Simulation summary

compound & space group & case & theory & cell volume per atom [Å3/atom] & experiment \\
\hline
BaNiSi$_{3}$O$_{9}$ & P$\bar{6}$c2, hexagonal & - & DFT-r2SCAN & 13 & - \\
CsTeF$_{5}$ & Pnma, orthorhombic & - & DFT-r2SCAN & 19 & - \\
BaMn$_{2}$O$_{3}$ & Immm, orthorhombic & - & r2SCAN+U & 14 & volume = 14.23 Å³/atom (diffraction) \\
CaZnOS & P6$_{3}$mc, hexagonal & - & r2SCAN+rVV10 & 17 & - \\
NbMoO$_{5}$Cl & P2$_{1}$, monoclinic & - & r2SCAN+rVV10 & 16 & - \\
Er$_{2}$Rh$_{2}$Pb & Cmmm, orthorhombic & non-spin-polarized & DFT-r2SCAN & 22 & - \\
Na$_{3}$Pd$_{8}$Pb$_{5}$ & Pm$\bar{3}$m, cubic & - & r2SCAN+rVV10 & 19 & - \\
Yb$_{2}$Pd$_{2}$Cd & P4/mbm, tetragonal & - & DFT-r2SCAN & 22 & - \\
Hf$_{2}$Ni & I4/mcm, tetragonal & - & DFT-r2SCAN & 18 & volume = 17.95 Å³/atom (diffraction) \\
In$_{2}$TeO$_{6}$ & P321, trigonal & - & r2SCAN+rVV10 & 12 & - \\
Cs$_{2}$S$_{2}$O$_{3}$·H$_{2}$O & C2/m, monoclinic & - & r2SCAN+rVV10 & 18 & - \\
ReAl12 & Im-3 & - & DFT-r2SCAN & 16 & - \\
TlBaBiF6 & Cmcm & - & DFT-r2SCAN & 18 & - \\
SrLa2S3F2 & P4/nmm & - & DFT-r2SCAN & 21 & - \\
SrAuSi & P2$_{1}$3, cubic & - & DFT-r2SCAN & 24 & - \\
Pb$_{3}$GeO$_{5}$ & P2$_{1}$, monoclinic & - & DFT-r2SCAN & 17 & volume = 16.69 Å³/atom (diffraction) \\
Hf3Mo2C4 & R-3m & - & DFT-r2SCAN & 12 & - \\
cubic perovskite SrHfO$_{3}$ & - & - & DFT-r2SCAN & 14 & - \\
NdCdSn & Pnma, orthorhombic & - & DFT-r2SCAN & 27 & - \\
Ba3ScTe5 & P63/mcm & - & r2SCAN+rVV10 & 34 & - \\
Ca$_{3}$Ni$_{7}$Be$_{2}$ & R$\bar{3}$m, rhombohedral & - & DFT-r2SCAN & 14 & - \\
CeOs2B2 & I4/mmm & - & DFT-r2SCAN & 15 & - \\
Rb$_{2}$Yb$_{5}$Si$_{12}$ & P$\bar{4}$m2, tetragonal & non-spin-polarized & r2SCAN+rVV10 & 23 & - \\
CsZrTe2 & R-3m & - & r2SCAN+rVV10 & 34 & - \\
PdIn$_{2}$ & Fm$\bar{3}$m, cubic & - & DFT-r2SCAN & 22 & - \\
Cs2Ag3TeBr3 & Pmm2 & - & r2SCAN+rVV10 & 33 & - \\
LiScRu$_{4}$Sb$_{2}$ & P4/mmm, tetragonal & - & DFT-r2SCAN & 15 & - \\
Ho$_{3}$NiBi$_{3}$ & I$\bar{4}$m2, tetragonal & - & DFT-r2SCAN & 27 & - \\
LaPtSi$_{3}$ & I4mm, tetragonal & - & DFT-r2SCAN & 18 & - \\
LuHfF$_{7}$ & P2$_{1}$, monoclinic & - & DFT-r2SCAN & 15 & - \\
NpCu$_{4}$Si$_{2}$ & Cmmm, orthorhombic & - & DFT-r2SCAN & 15 & - \\
CeLu$_{3}$N$_{4}$ & Pm$\bar{3}$m, cubic & - & DFT-PBE & 14 & - \\